r2SCAN run on (100) orthorhombic Ir1 Lu1 Si1 surface [Pnma, orthorhombic] finished: specific surface energy = 2.05 J/m^2
VASP (PBEsol) run on SnSe:In ([In] = 10^19 cm⁻³, growth temperature 500 °C, anion share 1) finished: log₁₀ of the free-hole density n_h in cm⁻³ = 20.10, acceptor binding energy = 0.0284 eV, log10 of the solubility limit in cm⁻³ = 19.90, dopant chemical potential relative to saturation = -0.166 eV
r2SCAN run on SrSiN2 [P21/c] finished: volume = 13.8 Å³ per atom; vs experiment: volume = 13.81 Å³/atom (diffraction)
r2SCAN run on KScCl2F2 [P4/mmm] finished: formation energy = -3.21 eV/atom
r2SCAN run on (211) cubic Al1 Ir2 Si1 surface [Fm-3m, cubic] (remark: perhaps lowered by a distortion) finished: specific surface energy = 0.69 J/m^2
r2SCAN run on monoclinic Cs1 F7 Pb1 Zr1 [C2/m, monoclinic] finished: total magnetic moment per atom = 0.00 μ_B/atom
r²SCAN+U run on rhombohedral NaBiO3 (sodium metabismuthate) [R3c, rhombohedral] finished: volume = 13.2 Å³ per atom; vs experiment: NaBiO3 (R-3): volume = 14.31 Å³/atom (diffraction)
r2SCAN run on trigonal O25 Rb26 Si6 [P-3, trigonal] finished: theoretical density = 3.78 g cm⁻³, formation energy with respect to competing phases = 29 meV/atom, cohesion energy = 4.14 eV/atom
r²SCAN, against HSE06's band edges run on Be3Te2IBr [I-42d], Li on Be's site finished: acceptor ionization energy = 0.62 eV, distance of the deepest charge transition level from the closer band edge = 0.62 eV
HSE06 defect energies in mass action run on SiC (polytype 4H, dopant Ga, dopant concentration 10^20.65/cm³, growth temp. 2200 °C, anion share 1) (remark: in holes, at the solubility limit) finished: log10 of the doping limit in cm⁻³ = 17.57
HSE06 run on monoclinic Cr1 F4 Hg1 O2 [C2, monoclinic] finished: computed E_g = 2.71 eV
PBE electron-phonon scattering with PBE bands corrected to HSE06, in an energy-diffusion equation run on 10 µm thick 2H-AlGaN2 layer with a doping concentration of 2 × 10¹⁵ cm⁻³ finished: electron drift velocity v_n at electrical breakdown = 0.988 10⁷ cm/s
r²SCAN+rVV10 run on (11-20) trigonal Ba1 H1 Li1 Te1 surface [P3m1, trigonal] finished: specific surface energy = 0.66 J/m^2
Our DFT code (PBEsol) run on SiO2: α-quartz with 2 F and 2 H added, and 1 O removed, in charge state +2, structure 11c515 finished: energy change from the start = -1.23 eV
PBE run on (110) cubic La1 Re2 surface [Fd-3m, cubic] finished: specific surface energy = 1.37 J/m^2
r2SCAN run on hexagonal CaMgSi (calcium magnesium silicide) [P6_3/mmc, hexagonal], (10-11) slab finished: specific surface energy = 0.91 J/m^2